Computed values

| crystal | space group | system | functional | remark | result | measured |
|---|---|---|---|---|---|---|
| VZrPtS$_6$ | P3m1 | using the HfZrPtS$_6$ cell parameters | r²SCAN+D3(BJ) | - | density of states N(E) averaged over approximately E$_F$ ± 0.2 eV 0.340 states/eV per atom; spin polarisation near the Fermi level 84.63 %; highest spin magnetic moment among all atomic sites 1.423 Bohr magnetons | - |
| AlInN2 | P-4m2 | +3% uniaxial strain along [100] | GGA-PBEsol | without LO-TO splitting | top zone-centre optical mode 624 cm^-1 | - |
| BaTiMnAs$_2$O | Pmmm | - | r²SCAN | - | atomic volume 19.8 Å3/atom | - |
| In2AlP2As | I-4m2 | -1.6% biaxial strain in the (001) plane | HSE06 | - | calculated band gap 1.76 eV | - |
| BaIn$_2$ | Fd$\bar{3}$m | - | LAK | - | atomic volume 33.4 Å3/atom | - |
| BaCuZn2 | R3m | - | GGA-PBEsol | - | lowest zone-center optical phonon frequency (negative if imaginary) 52.70 cm^-1; phonon contribution to the basal-plane electrical resistivity at 300 K 24.02 μΩ-cm; c-axis ρ$_e$-ph at 300 K 73.15 μΩ-cm; λ$_{ep}$ 0.694; mean free path l$_e$ of conduction electrons at 300 K 4.552 nm | - |
| SrPtGeSi$_2$ | Fmm2 | - | GGA-PBEsol | - | atomic volume 18.9 Å3/atom | - |
| ScPtSn | P6$_3$mc | - | PET-MAD-S 1.6 (machine-learned potential) | - | ΔH$_f$ -1.05 eV/atom | - |
| Cs4Sr4P2BiAs | I4mm | - | GGA-PBEsol | doubtful | mean high-frequency relative permittivity 6.459; directionally averaged long-wavelength refractive index 2.541 | - |
| ZrSn$_2$SiO$_8$ | Cmm2 | - | MS0 | - | hole effective mass (harmonic mean over directions) 1.720 m₀ | - |
| GaAl$_2$P$_3$ | Imm2 | - | GGA-PBEsol | - | density ρ 2.949 g/cc; average nearest-neighbor distance 2.362 Å; unit-cell parameter a 3.861 Å; lattice parameter b 11.58 Å; unit-cell edge length c 5.456 Å; average nearest-neighbor distance at the 4-coordinate P site 2.363 Å | - |
| CuInSTe | I2$_1$2$_1$2$_1$ | - | N12 | - | atomic volume 25.1 Å3/atom | - |
| manganese (Mn) | R$\bar{3}$m | +2% biaxial strain parallel to (0001) | GGA-PBEsol | - | atomic volume 10.6 Å3/atom | unstrained Mn (I-43m): volume = 12.20 Å³/atom (diffraction) |
| Rb2HOBr | P21/m | -0.5% uniaxial strain along [001] | r²SCAN | - | atomic volume 26.4 Å3/atom | - |
| YSc$_2$In$_3$Te$_4$S$_2$ | C2 | - | MACE-MPA-0 (machine-learned potential) | - | atomic volume 29.9 Å3/atom | - |
| Ba2PtAl2 | R-3m | - | GGA-PBEsol | - | ΔH$_f$ -0.57 eV/atom | - |
| MgPb$_2$S$_2$Se | I4/mmm | - | GGA-PBEsol | - | lowest zone-center optical phonon frequency (negative if imaginary) 36.50 cm^-1; strong optical absorption onset E$_{onset}$ at 10 μm⁻¹ 1.952 eV; reflectance at 589 nm 43.95 %; index of refraction at 589 nm 4.783; index of refraction at 193 nm 1.462; extinction coefficient κ (λ = 193 nm) 1.801 | - |
| YHfNi$_4$Ga$_2$ | P$\bar{6}$m2 | - | GGA-PBEsol | - | C33 182.7 GPa; C44 49.87 GPa; Poisson's ratio (Hill) 0.319; polycrystalline P-wave velocity 4.834 km/s; transverse acoustic velocity v$_T$ in polycrystalline form 2.493 km/s; Θ$_D$ (elastic) 338.0 K | - |
| Ca$_2$HgPb | Fm$\bar{3}$m | - | HSE06 | - | atomic volume 29.0 Å3/atom | - |
| Sr$_2$MgSb$_2$ | Cmc2$_1$ | uniaxially strained by -2.4% along [001] | DD-r²SCANH | - | calculated smallest valence-to-conduction band gap at the same k-point 1.845 eV | - |
| Y$_6$AlGaSe$_4$ | C2/m | - | r²SCAN | - | unit-cell parameter a 7.083 Å; lattice parameter b 12.76 Å; unit-cell edge length c 7.091 Å; density ρ 5.259 g/cc; average nearest-neighbor distance 2.900 Å; β angle of the conventional unit cell 111.2 degrees | - |
| Li$_2$AcBSe$_3$S | Cm | - | AK13 | - | mean high-frequency relative permittivity 5.218; directionally averaged long-wavelength refractive index 2.284 | - |
| KBaHgBi | F$\bar{4}$3m | - | rSCAN | - | calculated smallest valence-to-conduction band gap at the same k-point 1.217 eV | - |
| CaMgPH | R$\bar{3}$m | +2% biaxial strain parallel to (11$\bar{2}$0) | MACE-MPA-0 (machine-learned potential) | - | lowest zone-center optical phonon frequency (negative if imaginary) 103.2 cm^-1 | - |